DFT (PBEsol) gives ScAlSb<sub>2</sub> [P4/mmm] an elastic constant C<sub>13</sub> of 32.65 GPa, an elastic constant C<sub>33</sub> of 118.5 GPa, an elastic constant C<sub>44</sub> of 10.41 GPa, a Poisson's ratio ν<sub>H</sub> in the Hill approximation of 0.340, an isotropic aggregate V<sub>P</sub> of 4.283 km s⁻¹ and a polycrystalline shear wave velocity of 2.110 km s⁻¹.
DFT (PBEsol) predicts that GaBN<sub>2</sub> [R3m] has an elastic constant C<sub>13</sub> of 113.1 GPa, an elastic constant C<sub>33</sub> of 660.7 GPa, an elastic constant C<sub>44</sub> of 132.6 GPa, a Poisson's ratio ν<sub>H</sub> in the Hill approximation of 0.269, a H<sub>V</sub> (empirical estimate) of 20.28 GPa and an isotropic aggregate V<sub>P</sub> of 8.983 km s⁻¹.
PBE+D3(BJ) predicts that InGaSSe [R3m] has an elastic constant C<sub>13</sub> of 12.16 GPa, an elastic constant C<sub>33</sub> of 36.82 GPa and an elastic constant C<sub>44</sub> of 11.01 GPa.
DFT-LDA predicts that PbSiBiSb [R3m] has an elastic constant C<sub>13</sub> of 26.87 GPa, an elastic constant C<sub>33</sub> of 97.99 GPa, an elastic constant C<sub>44</sub> of 6.41 GPa and a Poisson's ratio ν<sub>H</sub> in the Hill approximation of 0.351.
Experimentally, ScAlO3 (Pnma) has a longitudinal speed of sound of 9.25 km/s (polycrystal, bulk density 4.15 g/cm3). Experimentally, ScAlO3 (perovskite, Pnma) has a transverse speed of sound of 5.72 km/s (isotropic aggregate). PW91 predicts that ScAlO<sub>3</sub> [R3c] has an elastic constant C<sub>13</sub> of 90.62 GPa, an elastic constant C<sub>33</sub> of 250.5 GPa, an elastic constant C<sub>44</sub> of 99.31 GPa, a Poisson's ratio ν<sub>H</sub> in the Hill approximation of 0.262, an isotropic aggregate V<sub>P</sub> of 8.912 km s⁻¹ and a polycrystalline shear wave velocity of 5.059 km s⁻¹.
DFT (PBEsol) gives InAl<sub>2</sub>Sb<sub>3</sub> [P3m1] an elastic constant C<sub>13</sub> of 27.89 GPa, an elastic constant C<sub>33</sub> of 94.44 GPa, an elastic constant C<sub>44</sub> of 22.80 GPa, a Poisson's ratio ν<sub>H</sub> in the Hill approximation of 0.280, a H<sub>V</sub> (empirical estimate) of 3.897 GPa and an isotropic aggregate V<sub>P</sub> of 4.206 km s⁻¹.
In the lab, WSe2 (2H, P63/mmc) shows a C33 of 52.1 GPa (few layers, 300 K, Raman spectroscopy with linear chain analysis) and a C44 of 18.6 GPa (few layers, 300 K, Raman spectroscopy with linear chain analysis). rVV10 predicts that WSe<sub>2</sub> [P6<sub>3</sub>/mmc] (at the lattice parameters of WS<sub>2</sub>) has an elastic constant C<sub>13</sub> of 54.62 GPa, an elastic constant C<sub>33</sub> of 173.2 GPa, an elastic constant C<sub>44</sub> of 44.70 GPa and a Poisson's ratio ν<sub>H</sub> in the Hill approximation of 0.251.
vdW-DF-C09 gives KRbH<sub>2</sub> [P4/mmm] an elastic constant C<sub>13</sub> of -3.82 GPa, an elastic constant C<sub>33</sub> of 56.37 GPa, an elastic constant C<sub>44</sub> of 5.78 GPa, a Poisson's ratio ν<sub>H</sub> in the Hill approximation of 0.198, an isotropic aggregate V<sub>P</sub> of 3.562 km s⁻¹ and a polycrystalline shear wave velocity of 2.185 km s⁻¹.
DFT-LDA predicts that NaLiTe [P4/nmm] has an elastic constant C<sub>13</sub> of 18.37 GPa, an elastic constant C<sub>33</sub> of 44.60 GPa, an elastic constant C<sub>44</sub> of 15.14 GPa, a Poisson's ratio ν<sub>H</sub> in the Hill approximation of 0.255, an isotropic aggregate V<sub>P</sub> of 3.651 km s⁻¹ and a polycrystalline shear wave velocity of 2.093 km s⁻¹.
DFT (PBE) gives AlB<sub>2</sub>N<sub>2</sub>P [P3m1] an elastic constant C<sub>13</sub> of 71.28 GPa, an elastic constant C<sub>33</sub> of 515.6 GPa, an elastic constant C<sub>44</sub> of 130.4 GPa, a Poisson's ratio ν<sub>H</sub> in the Hill approximation of 0.241, a H<sub>V</sub> (empirical estimate) of 19.24 GPa and an isotropic aggregate V<sub>P</sub> of 10.95 km s⁻¹.
PBE+D3 gives ZnSiN<sub>2</sub> [R3m] an elastic constant C<sub>13</sub> of 83.64 GPa, an elastic constant C<sub>33</sub> of 347.1 GPa and an elastic constant C<sub>44</sub> of 72.54 GPa.
DFT (PBEsol) gives Y<sub>2</sub>ScInN<sub>4</sub> [R3m] an elastic constant C<sub>13</sub> of 95.24 GPa, an elastic constant C<sub>33</sub> of 340.1 GPa and an elastic constant C<sub>44</sub> of 95.38 GPa.
DFT (PBE) gives HfSiN<sub>2</sub> [P4/mmm] an elastic constant C<sub>13</sub> of 110.2 GPa, an elastic constant C<sub>33</sub> of 369.8 GPa, an elastic constant C<sub>44</sub> of 23.70 GPa and a Poisson's ratio ν<sub>H</sub> in the Hill approximation of 0.351.
DFT (PBE) gives B<sub>6</sub>Sb [R-3m] an elastic constant C<sub>13</sub> of 48.70 GPa, an elastic constant C<sub>33</sub> of 302.3 GPa, an elastic constant C<sub>44</sub> of 131.5 GPa, a Poisson's ratio ν<sub>H</sub> in the Hill approximation of 0.169, an isotropic aggregate V<sub>P</sub> of 8.949 km s⁻¹ and a polycrystalline shear wave velocity of 5.649 km s⁻¹.
DFT (PBEsol) predicts that Fe<sub>3</sub>Pt<sub>2</sub> [P4/mmm] (ferromagnetic order) has an elastic constant C<sub>13</sub> of 182.6 GPa, an elastic constant C<sub>33</sub> of 287.1 GPa, an elastic constant C<sub>44</sub> of 121.7 GPa, a maximum local spin moment of 2.949 μ_B, a Poisson's ratio ν<sub>H</sub> in the Hill approximation of 0.311 and an isotropic aggregate V<sub>P</sub> of 4.885 km s⁻¹.
DFT (PBEsol) predicts that ScInN<sub>2</sub> [P4/mmm] has an elastic constant C<sub>13</sub> of 127.7 GPa, an elastic constant C<sub>33</sub> of 309.3 GPa and an elastic constant C<sub>44</sub> of 130.1 GPa.
Measurements on CaMg2Sb2 (P-3m1) find a longitudinal speed of sound of 4.33 km/s (polycrystal) and a transverse speed of sound of 2.716 km/s (polycrystal). DFT (PBEsol) predicts that CaMg2Sb2 [P-3m1] has an elastic constant C<sub>13</sub> of 23.21 GPa, an elastic constant C<sub>33</sub> of 69.21 GPa, an elastic constant C<sub>44</sub> of 29.68 GPa, a Poisson's ratio ν<sub>H</sub> in the Hill approximation of 0.235, an isotropic aggregate V<sub>P</sub> of 4.475 km s⁻¹ and a polycrystalline shear wave velocity of 2.633 km s⁻¹.
DFT (PBE) predicts that GeHgTe2 [R-3m] has an elastic constant C<sub>13</sub> of 37.64 GPa, an elastic constant C<sub>33</sub> of 70.47 GPa, an elastic constant C<sub>44</sub> of 19.06 GPa, a Poisson's ratio ν<sub>H</sub> in the Hill approximation of 0.326, an isotropic aggregate V<sub>P</sub> of 3.080 km s⁻¹ and a polycrystalline shear wave velocity of 1.566 km s⁻¹.
DFT (PBEsol) gives Mg<sub>3</sub>SSe<sub>2</sub> [P3m1] an elastic constant C<sub>13</sub> of 34.64 GPa, an elastic constant C<sub>33</sub> of 83.38 GPa, an elastic constant C<sub>44</sub> of 13.46 GPa, a Poisson's ratio ν<sub>H</sub> in the Hill approximation of 0.358, an isotropic aggregate V<sub>P</sub> of 4.957 km s⁻¹ and a polycrystalline shear wave velocity of 2.331 km s⁻¹.
DFT (PBE) predicts that AuCuSnBi [P3m1] has an elastic constant C<sub>13</sub> of 53.35 GPa, an elastic constant C<sub>33</sub> of 125.1 GPa, an elastic constant C<sub>44</sub> of 26.97 GPa, a Poisson's ratio ν<sub>H</sub> in the Hill approximation of 0.361, an isotropic aggregate V<sub>P</sub> of 3.135 km s⁻¹ and a polycrystalline shear wave velocity of 1.462 km s⁻¹.
DFT-LDA predicts that K<sub>2</sub>ClF [P4/mmm] has an elastic constant C<sub>13</sub> of 8.73 GPa, an elastic constant C<sub>33</sub> of 67.00 GPa, an elastic constant C<sub>44</sub> of 8.32 GPa, a Poisson's ratio ν<sub>H</sub> in the Hill approximation of 0.281, an isotropic aggregate V<sub>P</sub> of 4.502 km s⁻¹ and a polycrystalline shear wave velocity of 2.486 km s⁻¹.
DFT (PBE) predicts that In<sub>2</sub>PAs [P-4m2] (remark: doubtful) has an elastic constant C<sub>13</sub> of 41.75 GPa, an elastic constant C<sub>33</sub> of 77.28 GPa and an elastic constant C<sub>44</sub> of 32.26 GPa.
DFT (PBEsol) gives Ag<sub>2</sub>PbAsI [P3m1] an elastic constant C<sub>13</sub> of 29.10 GPa, an elastic constant C<sub>33</sub> of 52.50 GPa, an elastic constant C<sub>44</sub> of 12.70 GPa, a Poisson's ratio ν<sub>H</sub> in the Hill approximation of 0.348, an isotropic aggregate V<sub>P</sub> of 2.742 km s⁻¹ and a polycrystalline shear wave velocity of 1.323 km s⁻¹.
DFT (PBEsol) predicts that Li<sub>4</sub>BaSe<sub>2</sub>I<sub>2</sub> [P4/mmm] has an elastic constant C<sub>13</sub> of 13.18 GPa, an elastic constant C<sub>33</sub> of 31.02 GPa, an elastic constant C<sub>44</sub> of 4.81 GPa, a Poisson's ratio ν<sub>H</sub> in the Hill approximation of 0.320, an isotropic aggregate V<sub>P</sub> of 3.145 km s⁻¹ and a polycrystalline shear wave velocity of 1.617 km s⁻¹.
r2SCAN meta-GGA predicts that HfAl [P4/mmm] (at the lattice parameters of TiAl) has an elastic constant C<sub>13</sub> of 153.5 GPa, an elastic constant C<sub>33</sub> of 262.3 GPa, an elastic constant C<sub>44</sub> of 162.6 GPa, a Poisson's ratio ν<sub>H</sub> in the Hill approximation of 0.294, an isotropic aggregate V<sub>P</sub> of 5.502 km s⁻¹ and a polycrystalline shear wave velocity of 2.971 km s⁻¹.
In the lab, La2CoO4 (phase not stated) shows an ordered moment of 2.9 μB (single crystal, for Co, same in both magnetic phases, not corrected for zero-point reduction, neutron diffraction). DFT (PBEsol) predicts that La<sub>2</sub>CoO<sub>4</sub> [I4/mmm] has an elastic constant C<sub>13</sub> of 116.2 GPa, an elastic constant C<sub>33</sub> of 274.4 GPa, an elastic constant C<sub>44</sub> of 67.35 GPa and a maximum local spin moment of 1.308 μ_B.
DFT (PBE) gives Hf<sub>2</sub>CN [P4/mmm] (at the lattice parameters of Ti<sub>2</sub>CN) an elastic constant C<sub>13</sub> of 210.3 GPa, an elastic constant C<sub>33</sub> of 1215 GPa and an elastic constant C<sub>44</sub> of 209.3 GPa.
In the lab, unstrained NbC (fcc, Fm-3m) shows a Poisson's ratio of 0.21. DFT (PBE) predicts that NbC [P6<sub>3</sub>/mmc] (at the lattice parameters of NbN) has an elastic constant C<sub>13</sub> of 212.4 GPa, an elastic constant C<sub>33</sub> of 612.0 GPa, an elastic constant C<sub>44</sub> of 78.05 GPa, a Poisson's ratio ν<sub>H</sub> in the Hill approximation of 0.330, an isotropic aggregate V<sub>P</sub> of 8.111 km s⁻¹ and a polycrystalline shear wave velocity of 4.086 km s⁻¹.
WC predicts that Al2AsSb [P-4m2] has an elastic constant C<sub>13</sub> of 47.01 GPa, an elastic constant C<sub>33</sub> of 92.45 GPa, an elastic constant C<sub>44</sub> of 42.56 GPa, a Poisson's ratio ν<sub>H</sub> in the Hill approximation of 0.273, a H<sub>V</sub> (empirical estimate) of 5.051 GPa and an isotropic aggregate V<sub>P</sub> of 5.159 km s⁻¹.
DFT (PBEsol) gives Al<sub>2</sub>PAs [R3m] an elastic constant C<sub>13</sub> of 42.19 GPa, an elastic constant C<sub>33</sub> of 153.4 GPa, an elastic constant C<sub>44</sub> of 37.39 GPa, a Poisson's ratio ν<sub>H</sub> in the Hill approximation of 0.273, a H<sub>V</sub> (empirical estimate) of 6.416 GPa and an isotropic aggregate V<sub>P</sub> of 6.659 km s⁻¹.
PBE+D3(BJ) gives Al<sub>2</sub>SeS [R3m] an elastic constant C<sub>13</sub> of 9.44 GPa, an elastic constant C<sub>33</sub> of 36.23 GPa and an elastic constant C<sub>44</sub> of 9.00 GPa.
DFT (PBE) gives infinite-layer SrCuO2 [P4/mmm] an elastic constant C<sub>13</sub> of 39.41 GPa, an elastic constant C<sub>33</sub> of 168.1 GPa, an elastic constant C<sub>44</sub> of 51.13 GPa, a Poisson's ratio ν<sub>H</sub> in the Hill approximation of 0.249, an isotropic aggregate V<sub>P</sub> of 5.981 km s⁻¹ and a polycrystalline shear wave velocity of 3.456 km s⁻¹.